Calculated properties

When NiSi2 [Fm-3m] is calculated with r²SCAN+rVV10, the elastic constant C44 is 88.54 GPa.

We ran DFT-PBEsol on TiSi2O6 [C2] and found that its lowest optical phonon at the zone centre (negative if imaginary) is 75.18 cm⁻¹, its mean electronic relative permittivity is 2.885 and its long-wavelength refractive index (mean over directions) is 1.699.

We ran DFT-PBEsol on B27 iron monoboride (ferromagnetic order) and found that its volume is 7.8 Å³ per atom. Measurements on FeB (Pnma) find a volume of 8.23 Å³/atom (300 K, diffraction).

When MgHg2ZnO4 [Pmmm] (at a pressure of 4 GPa) is calculated with DFT-PBE, the volume is 12.6 Å³ per atom.

When LaNiIn2 [Cmmm] is calculated with PET-OMat-S (machine-learned potential), the volume is 24.1 Å³ per atom.

We ran revPBE+D3(BJ) on Al3P2As [P3m1] (at the lattice parameters of Ga3P2As) and found that its computed smallest direct gap is 2.476 eV.

When stannite-type CZTS (+0.8% strain applied along the [001] axis) is calculated with DFT (LDA), the energy relative to the unstrained cell is 0.259 meV/atom and the uniaxial stress, positive in tension is 0.530 GPa.

When cubic Laves phase CaIr2 is calculated with DFT-PBE, the density of states within about 0.2 eV of the Fermi level is 0.961 states/eV per atom.

When ZrSSe [P3m1] is calculated with PBE+D3(BJ), the elastic constant C33 is 47.29 GPa and the elastic constant C44 is 13.42 GPa.

We ran DFT-r2SCAN on Mg [Fm-3m] and found that its bulk modulus is 40 GPa. When Mg (hcp, P63/mmc) is measured, the bulk modulus is 36 GPa.

We ran HSE06@PBE on Cs2TaNbO6 [Fm-3m] and found that its computed band gap is 3.27 eV.

When wurtzite indium nitride [P6_3mc] is calculated with vdW-DF-cx (remark: without LO-TO splitting), the highest zone-center phonon frequency is 539 cm⁻¹. In experiments on InN (F-43m), the highest zone-centre phonon is 457 cm⁻¹ (film, Raman scattering).

We ran DFT-r2SCAN on GeBiSb3Se7 [P3m1] (remark: doubtful: it includes the strain energy of another functional's geometry) and found that its formation energy is -0.26 eV per atom.

We ran DFT-r2SCAN on SnIn2S2Te2 [I-4m2] and found that its density of states within about 0.2 eV of the Fermi level is 0.228 states/eV per atom.

When La2Rh2Cd [P4/mbm] is calculated with rSCAN, the computed band gap is 0.00 eV.

When a free-standing 2D crystal of TiPt2S2Se4 (εxx = +2%, other strain components zero, x ∥ shortest lattice vector) is calculated with DFT-r2SCAN (remark: doubtful), the ionization potential is 5.94 eV.